Simulation summary

When Tl2PbHgSe4 (I222) is calculated with r2SCAN+rVV10, the volume is 26.4 Å³/atom.

When Sr3ZnTa2O9 (P-3m1) is calculated with r2SCAN meta-GGA, the volume is 12.9 Å³/atom.

In the lab, FeO (R-3m) shows a volume of 10.04 Å³/atom (12 K, diffraction). We ran r2SCAN+rVV10 on FeO (P42/mmc) and found that its volume is 11.3 Å³/atom.

When Cd2AsBr2 (P21/c) is calculated with r2SCAN+rVV10, the volume is 27.4 Å³/atom.